Task: estimate the r2SCAN+U result for maricite NaNiO4P (Pnma).
Answer: mean atomic volume 10.5 Å^3/atom

Task: estimate the r2SCAN result for F5NaTe (Pnma).
Answer: mean atomic volume 15.2 Å^3/atom
Measurements on it find a volume of 15.44 Å³/atom (diffraction).

Q: What does r2SCAN+rVV10 give for BiSe2 (C2/m)?
A: The mean atomic volume is 27.9 Å^3/atom.

Task: estimate the r2SCAN result for BiCu2F6 (C2/m).
Answer: mean atomic volume 14.2 Å^3/atom

Task: estimate the r2SCAN+U result for farringtonite-type Co3O8P2 (P2_1/c).
Answer: mean atomic volume 12.3 Å^3/atom
In the lab, Co3O8P2 (P21/c) shows a volume of 11.17 Å³/atom (diffraction).

Q: What does r2SCAN give for Suzuki phase CdCl8Na6?
A: The mean atomic volume is 23.5 Å^3/atom.

Q: What does r2SCAN+U give for Ti3V5O16 (Cm)?
A: The mean atomic volume is 10.9 Å^3/atom.

Task: estimate the r2SCAN+rVV10 result for BaSrGeS4 (P21/m).
Answer: mean atomic volume 26.2 Å^3/atom

Task: estimate the r2SCAN+U result for H2MnO7P2 (C2/c).
Answer: mean atomic volume 10.8 Å^3/atom

Q: What does r2SCAN+U give for MoO3Sr (C2/m)?
A: The mean atomic volume is 12.8 Å^3/atom.

Q: What does r2SCAN give for Hf3SiO8 (I-42m)?
A: The mean atomic volume is 10.6 Å^3/atom.

Task: estimate the r2SCAN+rVV10 result for GeOSe (P2_1/c).
Answer: mean atomic volume 21.7 Å^3/atom

Q: What does r2SCAN give for ErPd3S4 (Pm-3n)?
A: The mean atomic volume is 18.4 Å^3/atom.

Task: estimate the r2SCAN+rVV10 result for Tl3ZrSb3S8 (R-3m).
Answer: mean atomic volume 26.3 Å^3/atom

Q: What does r2SCAN give for BaMgH4 (Cmcm)?
A: The mean atomic volume is 13.5 Å^3/atom.

Task: estimate the r2SCAN result for FNTh (R-3m).
Answer: mean atomic volume 15.7 Å^3/atom

Task: estimate the r2SCAN result for Ba2ClInO3 (P4/nmm).
Answer: mean atomic volume 19.3 Å^3/atom

Task: estimate the r2SCAN+rVV10 result for B2 BaTe.
Answer: mean atomic volume 37.3 Å^3/atom
Experimentally, BaTe (Fm-3m) has a volume of 42.62 Å³/atom (diffraction).

Q: What does r2SCAN give for CrB-type ScSi?
A: The mean atomic volume is 18.1 Å^3/atom.

Task: estimate the r2SCAN result for As2Er2Ni (P6_3/mmc).
Answer: mean atomic volume 19.9 Å^3/atom

Q: What does r2SCAN give for CeP5 (P2_1/m)?
A: The mean atomic volume is 21.2 Å^3/atom.

Q: What does r2SCAN+rVV10 give for GeSe (R-3m)?
A: The mean atomic volume is 23.7 Å^3/atom.
When GeSe (Pnma) is measured, the volume is 22.91 Å³/atom (diffraction).

Q: What does r2SCAN+U give for cubic perovskite F3KMn?
A: The mean atomic volume is 14.8 Å^3/atom.
Experiment gives it a volume of 14.70 Å³/atom (298 K, diffraction).

Task: estimate the r2SCAN result for BaCr2S4 (Pmmn).
Answer: mean atomic volume 22.8 Å^3/atom

Task: estimate the r2SCAN result for O2Sc (C2/m).
Answer: mean atomic volume 10.5 Å^3/atom

Task: estimate the r2SCAN result for ClLuO4W (P-1).
Answer: mean atomic volume 16.8 Å^3/atom

Q: What does r2SCAN give for Dion–Jacobson CsNdO7Ta2 (P4/mmm)?
A: The mean atomic volume is 15.6 Å^3/atom.

Q: What does r2SCAN give for Ag4SSe (P4mm)?
A: The mean atomic volume is 23.5 Å^3/atom.

Q: What does r2SCAN+rVV10 give for Hg3S2Te (Cc)?
A: The mean atomic volume is 28.4 Å^3/atom.

Task: estimate the r2SCAN+rVV10 result for CaP2Sr2 (Cmc2_1).
Answer: mean atomic volume 29.7 Å^3/atom

Q: What does r2SCAN give for AsCuHfSi (P4/nmm)?
A: The mean atomic volume is 15.9 Å^3/atom.

Q: What does r2SCAN+rVV10 give for F6In2Si (Fmmm)?
A: The mean atomic volume is 15.8 Å^3/atom.